First-principles data

Task: estimate the HSEsol result for rhombohedral rubidium hexachlorozirconate (Rb₂ZrCl₆) (space group R3̄) (+3.6% isotropic strain within the (112̄0) plane) (remark: doubtful: the cells may differ in a second way, such as a distortion that only some of them made, so their differences needn't come from the stated change).
Answer: calculated minimum direct band gap 4.856 eV

Task: estimate the hybrid DFT (HSE06) result for monoclinic ordered AuGaPSb₀.₅As₀.₅ (space group P2) (remark: without LO-TO splitting).
Answer: top zone-centre optical mode 384 1/cm

Q: What does N12 give for monoclinic CsTlHgS₂ (space group P2/c)?
A: The formation enthalpy is -0.48 eV per atom.

Q: What does DFT (LDA) give for orthorhombic ordered Sn₀.₂₅Si₀.₇₅ (space group Pmmn) (-2.25% isotropic strain within the (010) plane)?
A: The energy relative to the unstrained structure is 12.05 meV/atom and the avg. in-plane stress (+ = tension) is -3.573 GPa.

Q: What does DFT (r2SCAN) give for Y6Pd2Li3Ag (space group I4mm)?
A: The electronic density of states near the Fermi level (within about 0.4 eV) is 0.795 states/eV per atom, the highest zone-center phonon frequency of the computed cell is 343.1 1/cm and the ΔH_mix relative to Y₃PdAg₂ (P4/mmm) and Y₃PdLi₂ (P4/mmm) is -11.78 meV/atom.

Q: What does DFT (r2SCAN) give for trigonal InGa₂PBi₂ (space group P3m1)?
A: The formation enthalpy is -0.04 eV per atom.

Task: estimate the DD-RSH-CAM result for monoclinic Sr₂Sb₂O₂S₃ (space group C2/m).
Answer: calculated minimum direct band gap 1.842 eV
In the lab, Sr2Sb2O2S3 (P21/c) shows a band gap of 2.44 eV (powder, diffuse reflectance).

Task: estimate the hybrid DFT (HSE06) result for trigonal GaSiO₃ (space group P3̄1m).
Answer: calculated band-gap energy 5.45 eV

Task: estimate the DFT-PBEsol result for Ag2ZnSnTe4 (space group I-4) (+2.25% biaxial strain in the (001) plane).
Answer: atomic volume 31.6 Å³/atom

Task: estimate the DFT (LDA) result for monoclinic MgCd₂PbSSe₃ (space group Pm).
Answer: lowest zone-center optical phonon frequency (negative if imaginary) 24.95 1/cm

Task: estimate the PET-OMat-S (machine-learned potential) result for tetragonal BeZnGe₂As₄ (space group I4̄2m).
Answer: atomic volume 21.8 Å³/atom

Task: estimate the DFT (LDA) result for Mo3S4Se2 (space group P3m1).
Answer: electronic density of states near the Fermi level (within about 0.2 eV) 0.432 states/eV per atom

Task: estimate the DFT-PBEsol result for orthorhombic ordered TiSi₀.₅Ge₀.₅ (space group Pmmm).
Answer: atomic volume 14.9 Å³/atom

Q: What does DFT-PBEsol give for monoclinic ordered GeS₀.₅Te₀.₅ (space group Cm) (-0.5% isotropic strain within the (001) plane)?
A: The longest Te bond length in the first coordination shell is 3.099 Å and the ε⊥ (normal to the (001) plane) is 0.389 %.

Q: What does SevenNet-l3i5 (machine-learned potential) give for monoclinic Al₂SeSTe (space group Cc)?
A: The atomic volume is 28.3 Å³/atom.

Task: estimate the DFT-PBEsol result for NiZrO3 (space group R-3).
Answer: atomic volume 11.1 Å³/atom